Calculations on orthorhombic BC2N (P2221) (-0.8% biaxial strain in the (010) plane) with rev-vdW-DF2 (remark: doubtful: it includes the strain energy of another functional's geometry) yield an elastic strain energy of 5.207 meV/atom.
With GW (G₀W₀@PBE), we obtain for cubic perovskite PbSnO3 (Pm-3m) a calculated VBM–CBM gap of 2.74 eV. As measured, PbSnO3 (Fd-3m) has a band gap of 2.8 eV (powder, UV-vis diffuse reflectance).
With GGA-PBE, we obtain for orthorhombic HfMoO5 (Amm2) a formation energy from the elements of -2.45 eV atom⁻¹.
Calculations on trigonal GaAl5P3As3 (P3m1) (-2% biaxial strain in the (0001) plane) with r²SCAN yield a conduction-band effective mass of 0.32 mₑ.
Calculations on InGaB2N4 (R3m) with GGA-PBE yield a hole eff. mass (directional harmonic avg.) of 0.512 mₑ.
With rev-vdW-DF2, we obtain for a sheet of CdPbO2 (-1% biaxial strain in its plane) (remark: doubtful) an E_vac − E_CBM of 2.82 eV.
Calculations on triclinic Ta3WC4 (P-1) (C2/m order with 42% unlike pairs) with GGA-PBE yield a calculated VBM–CBM gap of 0.00 eV.
With RPBE, we obtain for D019 YAl3 (P63/mmc) an electronic density of states near the Fermi level (within about 0.2 eV) of 0.333 states/eV per atom.
With revPBE, we obtain for tetragonal Pb2ZrSnO6 (P4/mmm) a formation energy from the elements of -1.75 eV atom⁻¹.
Calculations on tetragonal ordered RbTa0.5Nb0.5O3 (P4/mmm) (on the lattice of K2TaNbO6) with PBE0@PBE yield a calculated smallest valence-to-conduction band gap at the same k-point of 4.591 eV.
With GGA-PBE, we obtain for monoclinic TaVMoSi6 (P2) (at 3 GPa) an atomic volume of 13.5 Å3/atom.
With GGA-PBEsol, we obtain for orthorhombic HfO2 (Pca21) (+3% biaxial strain in the (001) plane) a lattice parameter a of 5.361 Å, a b-axis lattice constant of 5.148 Å, a cell parameter along the c axis of 4.937 Å, a density of 10.26 g/cm³, a mean nearest-neighbour (NN) spacing of 2.070 Å and a shortest O–neighbor distance in the first coordination shell of 2.051 Å. In experiments on unstrained HfO2 (phase not stated), the density is 10 g/cm³.